Simulation summary

rock-salt LiCl [Fm-3m] by DFT (PBE) -> Poisson's ratio (Hill) 0.218, isotropic aggregate VP 5.451 km s⁻¹, transverse elastic wave velocity in the polycrystal 3.275 km s⁻¹, Debye temperature derived from elastic moduli 418.0 K [measured: Poisson's ratio 0.248 (rock salt, 295 K, Hill average of single-crystal constants, ultrasonic pulse), longitudinal speed of sound 5.26 km/s (298 K), transverse speed of sound 3.058 km/s (298 K), Debye temperature 422 K]
cristobalite-type BPO4 [I-4, tetragonal], -1% uniaxial strain along [110] by r2SCAN meta-GGA -> calculated band gap 8.3 eV